When InGaAsSb (Pmm2, orthorhombic) is calculated with PBE+D3, the volume is 29.4 Å3/atom.

When LaLuF₆ (P2/m, monoclinic) is calculated with DFT (r2SCAN), the theoretical minimum direct band gap is 7.119 eV.

We ran rSCAN on ordered Sn₀.₆₂₅Si₀.₃₇₅ (Cm, monoclinic) (remark: doubtful: it includes the strain energy of another functional's geometry) and found that its E_f is 0.16 eV per atom.

We ran TPSS on HfZrCN (R3m, rhombohedral) (remark: doubtful: it includes the strain energy of another functional's geometry) and found that its E_f is -1.52 eV per atom.

We ran DFT (PBE) on Pd (Fm-3m) and found that its K0 is 168 GPa. Measurements on it find a bulk modulus of 193.1 GPa (fcc, 298 K, derived from single-crystal elastic constants).

We ran AM05 on MnP-type iridium monosilicide and found that its density of states within about 0.4 eV of the Fermi energy is 0.387 states/eV per atom.

When SrMgBr₄ (R-3m, rhombohedral) is calculated with MS2 (remark: doubtful: it includes the strain energy of another functional's geometry), the E_f is -1.81 eV per atom.

We ran MS2 on Cd3PAs (Cmme) and found that its density of states within about 0.2 eV of the Fermi energy is 0.133 states/eV per atom.

When Cs₂AgAsBr₆ (P4/mmm, tetragonal) is calculated with DFT (PBE), the density of states within about 0.2 eV of the Fermi energy is 0.134 states/eV per atom.

We ran optB86b-vdW on Ba₂ZrVS₆ (P-3m1, trigonal) and found that its net magnetic moment μ is 0.05 μ_B/atom.

When SiHfSe₄ (Cmmm, orthorhombic) is calculated with PET-OMAD-S (machine-learned potential), the E_f is -0.63 eV per atom.

When TiNbSi₄ (F222, orthorhombic) (-1.5% biaxial strain in the (001) plane) is calculated with DFT (PBEsol), the longest center-to-vertex distance in the Ti coordination polyhedron is 3.188 Å and the perpendicular strain ε⊥ along the (001) normal is 0.553 %.

We ran DFT (PBE) on Sr2ZrTiO6 (P4/mcc) and found that its energy difference ΔE with respect to the I4/m ordered configuration is 13.06 meV/atom.

We ran SevenNet-l3i5 (machine-learned potential) on RuVO₄ (P-42₁m, tetragonal) (remark: doubtful: it relaxed to a cell whose proportions differ from the given one's by over 8%) and found that its volume is 10.6 Å3/atom.

When Ti₄ZnSnN₂ (P-6m2, hexagonal) (+0.5% biaxial strain in the (0001) plane) is calculated with PET-OMAD-S (machine-learned potential), the volume is 13.4 Å3/atom.

We ran DFT (PBEsol) on MgY₂Ge₂ (P4/mbm, tetragonal) and found that its lattice parameter a is 7.201 Å, its lattice parameter c is 4.189 Å, its density ρ is 5.311 g/cm^3, its mean nearest-neighbour (NN) spacing is 2.742 Å, its smallest first-neighbour distance of magnesium is 2.855 Å and its longest center-to-vertex distance in the Mg coordination polyhedron is 2.855 Å.

We ran DFT (r2SCAN) on CuAlTi₂O₆ (R3, rhombohedral) (-1.5% biaxial strain in the (0001) plane) and found that its perpendicular strain ε⊥ along the (0001) normal is 1.197 %.

We ran PET-OMat-S (machine-learned potential) on Hf3VO8 (Pmmm) and found that its volume is 10.5 Å3/atom.

We ran DFT (r2SCAN) on AlGaB₂N₄ (Amm2, orthorhombic) (-2% uniaxial strain along [001]) and found that its effective mass of electrons is 0.61 m_e.

When wurtzite gallium(III) nitride (at 8 GPa) is calculated with PET-MAD-S 1.6 (machine-learned potential), the volume is 10.9 Å3/atom. In experiments on GaN (P63mc) at ambient pressure, the volume is 11.52 Å³/atom (diffraction).

When SbTe (P6₃/mmc, hexagonal) (started as wurtzite) is calculated with DFT (r2SCAN), the theoretical band gap is 0.00 eV.

When epsilon-FeSi-type nickel monosilicide (+3% uniaxial strain along [110]) is calculated with DFT (r2SCAN), the density of states within about 0.2 eV of the Fermi energy is 0.292 states/eV per atom.

We ran PET-OMat-S (machine-learned potential) on PbVGe₂ (P3m1, trigonal) and found that its volume is 23.7 Å3/atom.

When lead monoxide (P6₃/mmc, hexagonal) is calculated with optB88-vdW, the volume is 18.2 Å3/atom. In experiments on PbO (P4/nmm), the volume is 19.83 Å³/atom (295 K, diffraction).